- Zr₇V in No. 187: PET-OMat-S (machine-learned potential) energy of formation 0.11 eV per atom
- NiHfO₃ in No. 148: PBE (remark: doubtful) energy of formation -2.29 eV per atom
- In2GaP3 in P3m1: r²SCAN energy of formation -0.39 eV per atom
- ordered Ga₁.₅Al₀.₅O₃ in No. 146: PBEsol energy of formation -2.22 eV per atom
- CuGaS₂ in No. 156: PET-MAD-S 1.6 (machine-learned potential) energy of formation -0.63 eV per atom
- Pb₂Ti₂N₃F₃ in No. 47: r²SCAN energy of formation -1.63 eV per atom
- Ti4ZnGeC2 in P-6m2: PET-MAD-S 1.6 (machine-learned potential) energy of formation -0.81 eV per atom
- ordered Cd₀.₂₅Zn₀.₇₅Te in No. 215: PBEsol energy of formation -0.39 eV per atom
- ScInS₂Te in No. 44: r2SCAN+SOC (remark: doubtful: it includes the strain energy of another functional's geometry) energy of formation -1.13 eV per atom
- Fe₃Ni₂ in No. 12: SevenNet-0 (machine-learned potential) energy of formation -0.01 eV per atom
- RuCu in No. 65: LDA energy of formation 0.43 eV per atom
- SnGe₂O₆ in No. 21: SevenNet-0 (machine-learned potential) energy of formation -1.51 eV per atom
- Sc₂GaN₃ in No. 187: BLYP (remark: doubtful: it includes the strain energy of another functional's geometry) energy of formation -1.46 eV per atom
- A15 V3Ga in Pm-3n: SevenNet-0 (machine-learned potential) energy of formation -0.18 eV per atom
- PtPdGeSi in No. 6: r2SCAN+rVV10 (remark: doubtful: it includes the strain energy of another functional's geometry) energy of formation -0.54 eV per atom
- Ag₂FCl in No. 166: LDA (remark: doubtful: it includes the strain energy of another functional's geometry) energy of formation -0.68 eV per atom
- ZrSiO₄ in No. 65: SevenNet-l3i5 (machine-learned potential) energy of formation -2.78 eV per atom [experimental value: ZrSiO4 (I41/amd): formation enthalpy -2024 kJ/mol (298 K, NIST-JANAF thermochemical tables)]
- AlB₇P₈ in No. 42: MACE-MPA-0+D3(BJ) (machine-learned potential) energy of formation 0.16 eV per atom
- GaInNSb in R3m: LDA energy of formation -0.26 eV per atom
- PtWS₂Te₂ in No. 156: PBE (remark: doubtful: it includes the strain energy of another functional's geometry) energy of formation -0.25 eV per atom
- CaHfO₂ in No. 160: PBEsol energy of formation -2.61 eV per atom
- MgZn₂S₂Se in No. 156: PBEsol energy of formation -0.95 eV per atom
- Mn₄Al₁₃P₄ in No. 216: PBE energy of formation -0.24 eV per atom
- PtHgSb₃ in No. 107: PBE+D3(BJ) energy of formation 0.10 eV per atom